Computed values

Calculations on a (001) slab of AuIn4 in No. 68 (9.6 Å thick film) with DFT (PBEsol) yield a calculated bandgap of 0.00 eV.

With DFT (PBE), we obtain for Mg3ZnO4 in No. 123 a calculated bandgap of 2.45 eV.

Calculations on CaCu5-type YCo5 with DFT-LDA yield a calculated bandgap of 0.00 eV.

With HSE06@PBE, we obtain for BaAg2S2 in No. 164 a calculated bandgap of 1.90 eV.

Calculations on Al2PSb in No. 160 with mBJ yield a calculated bandgap of 1.05 eV.

With DFT (PBE), we obtain for In2Al3P4As in No. 44 a calculated bandgap of 1.54 eV.

With WC, we obtain for a (010) slab of FeCoB in No. 46 (7.5 Å thick film) a calculated bandgap of 0.00 eV.

Calculations on a (10-10) slab of SiGe in No. 166 (3.4-Å-thick slab passivated with hydrogen) with HSE06@PBE yield a calculated bandgap of 3.07 eV. In experiments on Si0.5Ge0.5 (alloy, amorphous), the optical gap is 1.45 eV (film, hydrogenated a-Si,Ge:H, about 50 at.% Ge, glow discharge, Tauc plot).

Calculations on a (110) slab of TiO2-B (3.6 Å thick film) with DFT (PBE) yield a calculated bandgap of 3.20 eV. In experiments on TiO2 (TiO2 (B), C2/m), the band gap is 3.0 eV (n-type).

Calculations on a 2D sheet of TaTe2 with HSE06 hybrid DFT yield a calculated bandgap of 0.00 eV.

With B3PW91, we obtain for Al2SbAs in No. 115 a calculated bandgap of 1.93 eV.

With HSE06@PBE, we obtain for a (010) slab of AgPS3 in No. 12 (13.5 Å thick film) a calculated bandgap of 2.60 eV.

Calculations on SiGe2S6 in No. 5 with WC yield a calculated bandgap of 1.54 eV.

Calculations on WMoSe2Te2 in No. 6 with r2SCAN meta-GGA yield a calculated bandgap of 1.03 eV.

With HSEsol, we obtain for Mo2SeTe3 in No. 11 a calculated bandgap of 1.10 eV.

Calculations on a (11-20) slab of Ge7C in No. 156 (7.6 Å thick film) with r2SCAN meta-GGA yield a calculated bandgap of 0.28 eV.

With r2SCAN meta-GGA, we obtain for SnGeSe4 in P21/c a calculated bandgap of 0.00 eV.

Calculations on a (110) slab of HfMoN2O2 in No. 12 (7.5 Å thick film) with r2SCAN meta-GGA (remark: doubtful: the cells may differ in a second way, such as a distortion that only some of them made, so their differences needn't come from the stated change) yield a calculated bandgap of 2.13 eV.

Calculations on a (100) slab of Ge2Si in No. 12 (11.9-Å-thick slab passivated with hydrogen) with r2SCAN meta-GGA yield a calculated bandgap of 1.22 eV.

With HSE06@PBE, we obtain for In3AlP4 in No. 8 a calculated bandgap of 1.80 eV. In the lab, In3AlP4 (alloy, P63mc) shows a band gap of 2.05 eV (nanostructure, 300 K, cathodoluminescence).

Calculations on a (0001) slab of A-type Y2O3 in No. 164 (11.8 Å thick film) with DFT-LDA yield a calculated bandgap of 4.27 eV. Experimentally, bulk Y2O3 (Ia-3) has a band gap of 5.6 eV (approximate).

Calculations on a (001) slab of S in No. 65 (10.3 Å thick film) with PBE+D3(BJ) yield a calculated bandgap of 0.00 eV. Experimentally, bulk S (native sulfur, Fddd) has a band gap of 2.6 eV (approximate).

Calculations on the (100) surface of NiPt in C2/m (17.4 Å film) with DFT (PBEsol) yield a calculated bandgap of 0.00 eV. In the lab, bulk Pt0.5Ni0.5 (alloy, disordered fcc, Fm-3m) shows a band gap of 0 eV (a metal, no gap).

Calculations on a sheet of NaTiWO4 in P3m1 (1 layer) with r2SCAN+D3(BJ) yield a calculated bandgap of 0.00 eV.

With HSEsol, we obtain for Sc3In3Y2N8 in No. 6 a calculated bandgap of 1.84 eV.

Calculations on the (001) surface of orthorhombic PtSi in Pnma (5.9 Å film) with DFT (PBE) yield a calculated bandgap of 0.00 eV. Experiment gives bulk PtSi (B31, Pnma) a band gap of 0 eV (a metal, no gap).

Calculations on NaSrP in P-62m with DFT (PBE) yield a calculated bandgap of 1.23 eV.

Calculations on W2MoSi5Ge in No. 1 with HSEsol yield a calculated bandgap of 0.29 eV.

With DFT-LDA, we obtain for a (11-20) slab of PtNiTe2 in No. 160 (3.9 Å thick film) a calculated bandgap of 0.17 eV.

Calculations on Cd3Ga2SnO8 in No. 8 with HSE06@PBE yield a calculated bandgap of 2.12 eV.

Calculations on the (100) surface of TaPtSi2 in Pmn21 (7.0 Å film) with revPBE (remark: doubtful: the gap is so narrow that the bands may be crossed or inverted) yield a calculated bandgap of 0.04 eV.

With non-SCC DFTB+LJ (tight binding), we obtain for a 2D sheet of BN in No. 187 (4-layer slab) a calculated bandgap of 3.94 eV. When BN (P-6m2) is measured, the optical gap is 5.83 eV (film, 1 layer, UV-vis absorption).